| Compound | Space group | System | experiment | Method | Remark | Result |
|---|---|---|---|---|---|---|
| monoclinic Cu2HgSiSeS2Te | Cm, No. 8 | [100] axis strained uniaxially by -1% | - | hybrid DFT (HSE06) | without LO-TO splitting | top optical phonon 479 cm-1 |
| orthorhombic NaC (sodium carbide) | Immm, No. 71 | - | Na2C2 (I41/acd): formation enthalpy = 17.2 kJ/mol, or 0.0446 eV/atom | MACE-MPA-0 (machine-learned potential) | - | energy of formation 0.2 eV/atom |
| Mg2AgZn2Hg | C2/m | - | - | DFT-PBEsol | - | volume 18 Å³/atom |
| orthorhombic HfNb2TaC4 | Pmmm, No. 47 | - | - | DFT (LDA) | - | density of states within about 0.2 eV of the Fermi level 0.355 states/eV per atom |
| rhombohedral Al5NP3As | R3m, No. 160 | - | - | MACE-MPA-0 (machine-learned potential) | - | energy of formation -0.6 eV/atom |
| Cd2SeTe | I-42d | - | - | RS-DDH | - | calculated band gap 1.4 eV |
| tetragonal ordered AgIn0.5Ga0.5 | P4/mmm, No. 123 | - | - | SG4 | - | lowest optical phonon at the zone centre (negative if imaginary) 43.27 cm⁻¹ |
| monoclinic Na2H2ClF3 | Pm, No. 6 | biaxially strained by +4.5% in the (001) plane | - | DFT (r2SCAN) | - | volume 15 Å³/atom |
| tetragonal ordered Mg0.2Zn0.8O | I4/mmm, No. 139 | (100) plane strained biaxially by +1.5%, remaining dimensions unchanged | - | PET-OMAD-S (machine-learned potential) | - | energy relative to the unstrained cell 5.105 meV/atom; mean in-plane stress, positive in tension 5.438 GPa |
| tetragonal GeSe2 (germanium diselenide) | I-42d, No. 122 | (110) plane strained biaxially by +3%, remaining dimensions unchanged | - | rVV10 | doubtful: it relaxed to a cell whose proportions differ from the given one's by over 8% | energy relative to the unstrained cell 8.974 meV/atom; mean in-plane stress, positive in tension 1.650 GPa |
| tetragonal Rh2AgZn3 | P4/mmm, No. 123 | - | - | DFT (LDA) | - | density of states within about 0.2 eV of the Fermi level 0.235 states/eV per atom |
| tetragonal Cd2ZnSe3 | I-4m2, No. 119 | under an applied pressure of 3 GPa | Cd2ZnSe3 (alloy, P63mc) at ambient pressure: band gap = 1.99 eV (295 K, photoluminescence) | hybrid DFT (HSE06) | - | calculated smallest direct gap 1.827 eV |